Crystal, Symmetry, Case, Method, Remark, Result, experimental value
famatinite-type Cu3AsSe4, -, uniaxial strain ∥ [001]: +1.6%, HISS, doubtful, calculated smallest direct gap 0.943 eV, unstrained Cu3AsSe4 (I-42m): band gap 0.88 eV (298 K)
Ba1 In1 La2 N1, P4/mmm, -, hybrid DFT (HSE06), -, calculated band-gap energy 0.00 eV, -
Ba1 Ge1 Ni1, P4/nmm, -, DFT-LDA, -, D(E) averaged from about 0.2 eV below to about 0.2 eV above E_F 0.740 states/eV per atom, -
Al2 Rh1 Ti1, P-6m2, -, LAK, -, atomic volume 15.7 Å^3/atom, -
Rh1 Ru1 Ti2, Fm-3m, -, DFT (PBEsol), -, bulk resistivity at room temperature 33.8 micro-ohm cm, -
Mg1 P2 Sn2, Cmc2_1, -, DFT (r2SCAN), -, bulk modulus B 31 GPa, -
alpha-cristobalite gallium phosphate, -, -, DFT (PBEsol), -, θ_D^el 364.4 K, -
B1 C1 Ti2, Amm2, -, hybrid DFT (HSE06), -, ΔE_f -0.82 eV/atom, -
Fr1 I2 K1, R-3m, -, r2SCAN+rVV10, -, calculated band-gap energy 4.05 eV, -
tetra-auricupride (AuCu), -, uniaxial strain ∥ [001]: -2.4%, PET-OMat-S (machine-learned potential), -, atomic volume 14.9 Å^3/atom, unstrained AuCu (P4/mmm): volume 14.39 Å³/atom (diffraction)
Cs2 S1 Se4 Ta2 Te1, P1, lattice fixed to that of Cs2V2TeSSe4, DFT (PBEsol), -, lowest optical phonon frequency at Γ (imaginary shown as negative) 39.15 cm-1, -
Hg1 Pd10 Zn1, C2/m, -, r2SCAN+D3(BJ)-ATM+SOC, -, ΔE_f -0.18 eV/atom, -
Ag1 Li1 O4 Sr2, P4/mmm, -, rVV10, -, hole eff. mass (directional harmonic avg.) 1.029 m_e; G_VRH 45.59 GPa; Hill Young's modulus E_H 117.0 GPa; stiffness matrix element C11 223.2 GPa; stiffness matrix element C12 46.16 GPa, -
tantalum disilicide (TaSi2), P4/nmm, -, DFT (r2SCAN), -, phonon contribution to the basal-plane electrical resistivity at 300 K 18.13 micro-ohm cm; 300 K lattice-scattering resistivity along c 30.75 micro-ohm cm; e-ph coupling constant 0.339; 300 K electron mean free path 8.249 nm, "TaSi2 (CrSi2 type, P6222): resistivity 40.1 μΩ cm (single crystal, in the basal plane, 298 K), resistivity 20.2 μΩ cm (single crystal, along c, 298 K)"
ZrNi4Zn, F-43m, -, DFT (r2SCAN), -, bulk resistivity at room temperature 31.9 micro-ohm cm, -
Mg2Zn5O7, R3m, -, r2SCAN+rVV10, -, ΔE_f -2.00 eV/atom, -
Au5 La1, P6/mmm, -, hybrid DFT (HSE06), -, ΔE_f -0.47 eV/atom, -
Ge7 Si3, R3m, under biaxial strain of +2.4% in the (11-20) plane, GFN1-xTB (tight binding), doubtful: the gap is so narrow that the bands may be crossed or inverted, calculated smallest direct gap 0.262 eV, -
In2PtAg, P4/mmm, -, DFT (r2SCAN), -, volumetric mass density 11.86 g/cm3; average nearest-neighbor distance 2.909 angstrom; a-axis length 4.488 angstrom; unit cell dimension c 3.704 angstrom; mean In-site bond distance (CN = 14) 3.098 angstrom, -
Co1 Fe1 Sn4, I422, -, DFT (r2SCAN), -, magnetic moment per atom 0.54 Bohr magnetons per atom, -
Ba1 N2 Ti1, P4/nmm, -, DFT (PBEsol), -, bulk modulus B 114 GPa, -
CuAg, P-3m1, -, optPBE-vdW, -, ΔE_f 0.09 eV/atom, -
In1 Pt1 Sc1, P-62m, -, DFT (PBEsol), -, atomic volume 19.0 Å^3/atom, -
Cu1 Pd1 Ta1, P-6m2, -, MACE-MPA-0 (machine-learned potential), -, atomic volume 15.0 Å^3/atom, -